DFT results

| crystal | space group | theory | volume [Å3/atom] | lab value |
|---|---|---|---|---|
| LaY3Ti4O12 | #6 | r2SCAN+U | 11.9 | - |
| La7Ni16 | #121 | r2SCAN | 16.5 | volume = 17.06 Å³/atom (diffraction) |